r2SCAN+rVV10 run on Mg₂SeS in P4̄m2 finished: bulk modulus K = 57 GPa
LDA run on hcp Ru in P63/mmc finished: wavenumber of the lowest-lying optical phonon at the Brillouin zone centre (negative if imaginary) = 211.2 cm-1
r2SCAN run on W₂CO in P6̄m2 finished: DOS near EF (about ±0.2 eV) = 0.477 states/eV per atom, average Fermi velocity = 5.648 10⁵ m/s
MACE-MPA-0 (machine-learned potential) run on Mo₉PtNiCu in P4mm, (001)-plane biaxial strain: +2.4% finished: E(ε) − E(0) = 6.080 meV atom⁻¹, direction-averaged in-plane stress σip (positive for tension) = 2.469 GPa
rVV10 run on Ge₂InGaTe₅ in P3m1, pressurized to 3 GPa finished: relative volume variation = -6.784 %
Tersoff (force field) run on α-quartz silica, (0001)-plane biaxial strain: +2.4% finished: V/N = 14 Å^3/atom [experiment: unstrained SiO2 (P3221): volume = 12.56 Å³/atom (298 K, diffraction)]
MACE-MPA-0 (machine-learned potential) run on BaSrTi2O6 in Fm-3m (remark: without LO-TO splitting) finished: maximum zone-center phonon frequency (no LO-TO splitting) = 759 cm-1
LDA run on Mg2CdSnO4 in Pm, at 2 GPa finished: calculated Eg = 0.5 eV
PET-MAD-S 1.6+D3(BJ) (machine-learned potential) run on In₅P₂Sb₃ in R3m, (112̄0)-plane biaxial strain: -0.75% finished: V/N = 30 Å^3/atom
PET-OMat-S (machine-learned potential) run on VW₄Ge₃Si₇ in Cm finished: V/N = 14 Å^3/atom
PBEsol run on tungsten diarsenide in P6₃/mmc finished: wavenumber of the lowest-lying optical phonon at the Brillouin zone centre (negative if imaginary) = 45.28 cm-1
PET-OMat-S (machine-learned potential) run on rock-salt hafnium nitride, (001)-plane biaxial strain: -0.8% (remark: without LO-TO splitting) finished: maximum zone-center phonon frequency (no LO-TO splitting) = 495 cm-1
PBE+D3(BJ) run on VSn2S6 in P-3m1, -1% uniaxial strain along [11-20] finished: total magnetic moment per atom = 0.1 μB per atom
PBEsol run on potassium tungstate in C2/m finished: hole effective mass mh* harmonically averaged over directions = 3.073 m0
SevenNet-0 (machine-learned potential) run on HfTaN2 in P-6m2, at 4 GPa finished: V/N = 11 Å^3/atom
PET-OMAD-S (machine-learned potential) run on In2LiGe in F-43m finished: ΔHf = 0.0 eV/atom
MACE-MPA-0 (machine-learned potential) run on magnesium germanium nitride in P3m1 finished: bulk modulus K = 129 GPa
PBE run on MgZnSe₂ in P3m1, [0001] axis strained uniaxially by +0.75% finished: E(ε) − E(0) = 0.175 meV atom⁻¹, σ_uniaxial (tensile > 0) = 0.455 GPa
r2SCAN run on Cu₃NiO₃ in R3̄c finished: total magnetic moment per atom = 0.4 μB per atom
HSE06 run on Pb2NiWO6 in Fm-3m, +2% uniaxial strain along [001], other dimensions held finished: total magnetic moment per atom = 0.2 μB per atom
PBEsol run on Sc₃Al₂BN₆ in C2/m finished: G_VRH = 87.66 GPa, E_VRH = 224.7 GPa
vdW-DF run on Na₃LiBr₄ in P4̄3m finished: electron effective mass m* = 0.42 m0
MACE-MPA-0 (machine-learned potential) run on rutile iridium oxide finished: wavenumber of the lowest-lying optical phonon at the Brillouin zone centre (negative if imaginary) = 132.3 cm-1
PET-MAD-S 1.6 (machine-learned potential) run on Ag₃CuIn₈ in C222, (001)-plane biaxial strain: -3% finished: E(ε) − E(0) = 11.40 meV atom⁻¹, direction-averaged in-plane stress σip (positive for tension) = -2.878 GPa
MACE-MPA-0 (machine-learned potential) run on MgCdZn₂S₄ in P3m1, (0001)-plane biaxial strain: -0.5% finished: V/N = 22 Å^3/atom
r2SCAN run on half-Heusler ScNiSb in F4̄3m finished: calculated Eg = 0.3 eV [experiment: band gap = 0.38 eV (Arrhenius fit of resistivity)]
PBE run on YScInN₃ in P3m1 finished: elastic constant C33 = 325.2 GPa, elastic constant C44 = 77.95 GPa, Poisson's ratio from the Hill-averaged bulk and shear moduli = 0.264, longitudinal wave velocity of the polycrystalline aggregate = 6.962 km/s, transverse elastic wave velocity in the polycrystal = 3.945 km/s, elastic Debye temperature θD = 553.4 K
LDA run on HfZr₃S₈ in P4̄m2 finished: ΔHf = -1.5 eV/atom
PBE run on pyrite iron disulfide finished: V/N = 13 Å^3/atom [experiment: volume = 13.24 Å³/atom (diffraction)]
PBE run on PbRuO3 in Pm-3m finished: DOS near EF (about ±0.2 eV) = 0.528 states/eV per atom, spin polarization near the Fermi level = -8.53 %, maximum local spin moment = 0.801 Bohr magnetons
PBE run on C40 vanadium disilicide finished: ΔHf = -0.5 eV/atom [experiment: formation enthalpy = -112 kJ/mol, or -0.388 eV per atom (give or take 0.021, by high-temperature calorimetry)]
PBEsol run on NiVAs2 in Pmn21, +1.6% uniaxial strain along [100] finished: maximum first-shell Ni–neighbour separation r_max = 2.937 angstrom, strain averaged over the two transverse directions = -0.482 %